DFT results

With HSE12s, we obtain for rhombohedral barium hexafluoroplumbate [R-3] (+4.5% shear strain between [1-100] and [0001]) a calculated bandgap energy of 5.7 eV.
With r2SCAN meta-GGA, we obtain for LiCa2AgI6 [R3] (remark: doubtful) a directional harmonic mean hole mass ⟨1/mh*⟩⁻¹ of 4.072 mₑ.
Calculations on LiCuGa2Se4 [I-42m] with MS2 (remark: doubtful: it includes the strain energy of another functional's geometry) yield a formation enthalpy of -0.7 eV atom⁻¹.
Calculations on vulcanite CuTe [Pmmn] with DFT-LDA (remark: without LO-TO splitting) yield a highest phonon wavenumber at q = 0 (without LO–TO splitting) of 228 cm-1.
As measured, TiS3 (P21/m) has a band gap of 1.3 eV. With HSEsol+SOC, we obtain for orthorhombic titanium trisulfide [Cmcm] a calculated bandgap energy of 1.0 eV.
With HSE06 hybrid DFT, we obtain for orthorhombic CdZn2S2Se [Imm2] a calculated bandgap energy of 2.2 eV.
Calculations on orthorhombic RuPtRhAl3 [Amm2] with BLYP yield a mean atomic volume of 15 Å^3/atom.
Calculations on rhombohedral Mg2AuZn3 [R-3m] with DFT (PBEsol) yield an electronic density of states near the Fermi level (within about 0.2 eV) of 0.261 states/eV per atom.
Calculations on tetragonal tungsten(VI) oxytetrachloride [I4] (-0.5% biaxial strain in the (001) plane) with rVV10 yield a calculated bandgap energy of 1.8 eV.
With sX-LDA, we obtain for trigonal Be3Hg2ZnS6 [P3m1] a calculated bandgap energy of 1.0 eV.
With r²SCAN+rVV10, we obtain for ZrAg2In4 [P4/mmm] an electronic density of states near the Fermi level (within about 0.2 eV) of 0.294 states/eV per atom.
Calculations on monoclinic Mg2SrWO6 [C2/m] (on the lattice of Cd2SrWO6) with r2SCAN meta-GGA yield a calculated bandgap energy of 2.7 eV.
With HSE06 hybrid DFT, we obtain for chalcopyrite silver aluminium selenide (+2% uniaxial strain along [001], other dimensions held) a lowest ω_opt(Γ) (< 0 if imaginary) of 36.14 cm-1.
Calculations on monoclinic Ca6S5Se [C2/m] (at 6 GPa) with r2SCAN meta-GGA yield a longest Se bond length in the first coordination shell of 2.834 angstrom and a relative volume change of -8.094 %.
Measurements on unstrained TaS2 (2H, P63/mmc) find a highest zone-centre phonon of 404 cm⁻¹ (single crystal, 300 K, Raman spectroscopy). Calculations on 2H-tantalum(IV) sulfide [P6_3/mmc] (+3% uniaxial strain along [1-100], other dimensions held) with HSE06+D3(BJ) (remark: without LO-TO splitting) yield a highest phonon wavenumber at q = 0 (without LO–TO splitting) of 418 cm-1.
Calculations on tetragonal Ru4Zn2SnGe [P4/mmm] with r2SCAN meta-GGA yield a resistivity ρ at 300 K of 17 uOhm cm.
Calculations on Ni3In2Ge [P6/mmm] with OFR2 yield a formation enthalpy of -0.2 eV atom⁻¹.
With r²SCAN-L, we obtain for tetragonal AuNi2Si [I4/mcm] an electronic density of states near the Fermi level (within about 0.4 eV) of 0.523 states/eV per atom.
Calculations on monoclinic Au4H4SeS3 [Cm] with r²SCAN+D3(BJ)-ATM yield a mean atomic volume of 19 Å^3/atom.
Calculations on tetragonal PtCu2Al [P4/mmm] with MACE-MPA-0 (machine-learned potential) yield a C44 of 84.70 GPa, a νH of 0.342, a longitudinal wave speed cL in a polycrystal of 4.767 km/s, a transverse wave speed cT in a polycrystalline solid of 2.337 km/s and a ΘD (elastic) of 329.8 K.
With DFT-LDA, we obtain for Ga5AlN6 [Cmmm] a calculated minimum direct band gap of 1.255 eV.
Calculations on tetragonal BaGa3In [I4mm] with r2SCAN meta-GGA (remark: without LO-TO splitting) yield a highest phonon wavenumber at q = 0 (without LO–TO splitting) of 168 cm-1.
With DFT (PBEsol), we obtain for trigonal Au2In2Sb [P-3m1] (-3% uniaxial strain along [11-20]) a lowest ω_opt(Γ) (< 0 if imaginary) of 50.40 cm-1.
With PET-OMat-S+D3(BJ) (machine-learned potential), we obtain for Cd2Pb2SnS5 [R3m] (remark: without LO-TO splitting) a highest phonon wavenumber at q = 0 (without LO–TO splitting) of 270 cm-1.
With WC, we obtain for CoNiAg [I4mm] a magnetic moment per atom of 0.8 μB per atom.
Calculations on Pd2Cd3 [P-3m1] with MS-B86bl yield an electronic density of states near the Fermi level (within about 0.2 eV) of 0.384 states/eV per atom.
Calculations on SnCdHgZnS4 [Pm] with WC yield a calculated minimum direct band gap of 1.608 eV.
Calculations on K2TeBr4I2 [I4/m] with r2SCAN meta-GGA yield a formation enthalpy of -1.2 eV atom⁻¹.
Calculations on triclinic iron tetranitride [P-1] (-3% biaxial strain in the (001) plane) with DFT (PBEsol) yield a mean atomic volume of 7 Å^3/atom.
Calculations on tetragonal Mn2FeZn [P4/mmm] with AM05 yield a formation enthalpy of 0.2 eV atom⁻¹.
Calculations on monoclinic Rb2LaBiTe4 [P2/m] (on the lattice of Cs2LaBiTe4) with HSE06 hybrid DFT yield a calculated bandgap energy of 2.0 eV.
Experiment gives AlN (P63mc) a volume of 10.43 Å³/atom (diffraction). With PET-OMat-S (machine-learned potential), we obtain for w-aluminum nitride a mean atomic volume of 11 Å^3/atom.